{"formula": "InGa2P3", "sg": "P3m1", "xc": "HSE06@PBE", "computed band gap [eV]": 1.79}
{"formula": "beta-gallium oxide", "sg": "C2/m", "case": "+3% (001) biaxial strain", "xc": "HSE06@PBE", "computed band gap [eV]": 3.13, "experiment": "unstrained Ga2O3 (β, C2/m): band gap = 4.6 eV"}
{"formula": "YNbO4 (yttrium niobate)", "sg": "P-4m2", "xc": "GW (G₀W₀@PBE)", "computed band gap [eV]": 2.85, "experiment": "YNbO4 (monoclinic fergusonite, C2/c): band gap = 4.56 eV (powder, 300 K, diffuse reflectance)"}
{"formula": "gamma''-iron mononitride", "case": "-2.4% (001) biaxial strain", "xc": "r2SCAN", "computed band gap [eV]": 0.00}